Formula & Space group & expt. & Functional & V/N [A^3/atom] \\
\hline
Fe$_2$ZrF$_8$ & C2/m & - & r²SCAN+U & 13.3 \\
Cs2CuAuH6 & I4/mmm & - & r²SCAN & 17.9 \\
Mg3HfIn4 & I4/mmm & - & r²SCAN & 21.9 \\
Hg(CF$_3$SO$_3$)$_2$·2H$_2$O & P-1 & volume 13.02 Å³/atom (295 K, diffraction) & r²SCAN+rVV10 & 11.7 \\
Cs3MnF6 & I4/mmm & - & r²SCAN+U & 21.2 \\
Sr$_4$LaAg$_5$ & P4/mmm & - & r²SCAN & 29.3 \\
ZrPdIn2 & P4/mmm & - & r²SCAN & 19.6 \\
AgSn5Sb4 & I4/mmm & - & r²SCAN+rVV10 & 27.5 \\
LaPtCuGa2 & P4/nmm & - & r²SCAN & 19.1 \\
C12H14N8S2 & C2/c & - & r²SCAN+rVV10 & 9.9 \\
Li$_2$Y$_2$PaS$_6$ & C2/m & - & r²SCAN & 22.9 \\
FeGeAsO & Pmc2$_1$ & - & r²SCAN & 16.9 \\
TaFeIrZn & F-43m & - & r²SCAN & 14.2 \\
PuZnPN & R-3m & - & r²SCAN & 16.5 \\
Eu$_2$(CO$_3$)$_3$ & C2 & - & r²SCAN & 14.3 \\
K$_3$MgCd$_2$Cl$_9$ & P-3m1 & - & r²SCAN+rVV10 & 26.3 \\